Calculated properties

Task: estimate the HSE06 hybrid DFT result for Ge₄Hf₂Ni₄Ti (Immm, no. 71) (+1.6% uniaxial strain along [010], other dimensions held).
Answer: calculated electronic band gap 0.0 eV

Measurements on unstrained PtO2 (P-3m1) find a density of 10.2 g/cm³.
Q: What does r2SCAN meta-GGA give for PtO2 (Pa-3) (-1.2% biaxial strain in the (111) plane)?
A: The a-axis length is 4.907 Å, the crystallographic density Dx is 12.77 g/cm³, the ⟨dNN⟩ is 2.000 Å, the distance from oxygen to the closest atom in its first coordination shell is 1.993 Å, the maximum first-shell O–neighbour separation r_max is 2.017 Å and the strain along the (111) plane normal is 0.823 %.

Experiment gives unstrained VRh3 (Pm-3m) a volume of 13.66 Å³/atom (diffraction).
Q: What does PET-MAD-S 1.6 (machine-learned potential) give for VRh3 (Pm-3m) (+1.6% biaxial strain in the (001) plane)?
A: The mean atomic volume is 14 A^3/atom.

Q: What does HSE06 hybrid DFT give for Ir8Pt (I4/mmm)?
A: The mean atomic volume is 14 A^3/atom.

Q: What does r2SCAN meta-GGA give for Cu₄Pd₅ (I4/mmm, no. 139) (+2% biaxial strain in the (100) plane)?
A: The DOS within ~0.2 eV of EF is 0.689 states/eV per atom, the energy difference ΔE with respect to the unstrained lattice is 8.280 meV per atom and the average in-plane stress (σxx + σyy)/2 (tensile > 0) is 4.847 GPa.

Q: What does SevenNet-l3i5 (machine-learned potential) give for BaMgSr₂Te₄ (P1̄, no. 2)?
A: The K0 is 33 GPa.

Q: What does DFT (PBEsol) give for CsIO₆Pd (P312, no. 149)?
A: The K0 is 54 GPa.

Task: estimate the mBJ result for Mg₂O₈P₂Sr (R3̄, no. 148) (remark: doubtful).
Answer: harmonic mean of the directional hole effective masses 3.412 m0

Q: What does PET-OMAD-S (machine-learned potential) give for PbSe₃Zr (Pnma, no. 62)?
A: The formation energy from the elements is -1.0 eV/atom.

Task: estimate the LAK result for Bi₃In₃SSe₇ (R3m, no. 160).
Answer: DOS within ~0.4 eV of EF 0.244 states/eV per atom

Task: estimate the TM result for ZrTaGaC (P3m1).
Answer: calculated electronic band gap 0.0 eV

Q: What does PET-OMat-S (machine-learned potential) give for Cr3NbHf2N6 (P3m1)?
A: The mean atomic volume is 10 A^3/atom.

Task: estimate the vdW-DF3-opt1 result for Al₄As₄InSb (I4̄m2, no. 119).
Answer: average electron effective mass 0.08 m0

Task: estimate the HSE06+D3 result for In₂SeTe (P3m1, no. 156) (P3m1 order with 0% unlike pairs).
Answer: ΔE relative to the P6̄m2 ordered structure (33% unlike pairs) 0.018 meV per atom

Q: What does r2SCAN meta-GGA give for B₆CrNbTa₄ (P2/m, no. 10)?
A: The K0 is 256 GPa.

Task: estimate the MACE-MPA-0 (machine-learned potential) result for CoCuIrNb (F4̄3m, no. 216).
Answer: lowest Γ-point phonon frequency excluding acoustic modes (imaginary reported as negative) 159.9 1/cm

Q: What does MACE-MPA-0 (machine-learned potential) give for CGe₅HfSi₄Sn (R3, no. 146) (remark: doubtful: it relaxed to a cell whose proportions differ from the given one's by over 8%)?
A: The formation energy from the elements is 0.3 eV/atom.

Task: estimate the TM result for Cu₅NiPt₄ (P4/mmm, no. 123) (+2% biaxial strain in the (001) plane).
Answer: net magnetization 0.0 μB per atom

Q: What does DFT (PBEsol) give for Co₃Fe₃MnPt (Pmm2, no. 25)?
A: The mean atomic volume is 12 A^3/atom.

In experiments on unstrained NbC0.5 (alloy, orthorhombic), the band gap is 0 eV (a metal, no gap).
Q: What does HSE06 hybrid DFT give for niobium subcarbide (P3̄m1, no. 164) (+1% biaxial strain in the (11-20) plane)?
A: The calculated electronic band gap is 0.0 eV.

Task: estimate the DFT (PBEsol) result for BiCl₆Cs₂Cu (I4/mmm, no. 139) (on the lattice of Cs2CuAuCl6).
Answer: elastic stiffness constant C33 39.32 GPa, elastic stiffness constant C44 11.81 GPa, Poisson's ratio (Hill) 0.334, longitudinal wave velocity of the polycrystalline aggregate 3.549 km s⁻¹, transverse elastic wave velocity in the polycrystal 1.772 km s⁻¹ and Debye temperature ΘD from the average sound velocity 197.5 K

Task: estimate the r2SCAN meta-GGA result for Ba3As2S8 (P-3m1).
Answer: mean atomic volume 27 A^3/atom

Q: What does DFT (PBEsol) give for Ta3TiC2Ge2 (P3m1) (remark: without LO-TO splitting)?
A: The highest optical phonon frequency at Γ is 678 1/cm.

Q: What does r2SCAN+D3(BJ) give for PtS₂Se₂Ta (C2/m, no. 12)?
A: The DOS within ~0.2 eV of EF is 0.569 states/eV per atom.

Task: estimate the HSEsol result for GaAl5As4Sb2 (P3m1) (+5.4% shear strain between [0001] and [1-100]).
Answer: calculated electronic band gap 0.5 eV

Task: estimate the DFT (PBEsol) result for AsCd₄In₂N₈P (Pm, no. 6).
Answer: mean atomic volume 14 A^3/atom

Q: What does EAM (force field) give for Al₈Cu (I4/mmm, no. 139)?
A: The lowest Γ-point phonon frequency excluding acoustic modes (imaginary reported as negative) is 126.3 1/cm.

Task: estimate the HSE06 hybrid DFT result for As₂K₃Na₆O₁₂Sb (I222, no. 23).
Answer: calculated electronic band gap 4.8 eV

Task: estimate the DFT (PBEsol) result for Ag₂CuIn₂ (C2/m, no. 12) (+1.5% biaxial strain in the (010) plane).
Answer: mean atomic volume 18 A^3/atom

Task: estimate the r2SCAN meta-GGA result for In3Ag2Co2Sb3 (P3m1).
Answer: crystallographic density Dx 8.140 g/cm³, ⟨dNN⟩ 2.670 Å, a-axis length 4.200 Å, unit-cell edge length c 13.94 Å and ⟨d⟩ from the Ag site to its 8 NNs 2.924 Å

Q: What does r2SCAN meta-GGA give for AlIn₂N₅Sc₂ (R3m, no. 160) (R3m order with 25% unlike pairs)?
A: The crystallographic density Dx is 6.110 g/cm³ and the ⟨dNN⟩ is 2.219 Å.

Q: What does r2SCAN meta-GGA give for CoMn₄Ta₅ (P4/mmm, no. 123)?
A: The elastic stiffness constant C13 is 144.2 GPa, the elastic stiffness constant C33 is 444.3 GPa, the elastic stiffness constant C44 is 99.51 GPa, the max. atomic spin moment ms is 1.629 μB, the Poisson's ratio (Hill) is 0.291 and the longitudinal wave velocity of the polycrystalline aggregate is 5.412 km s⁻¹.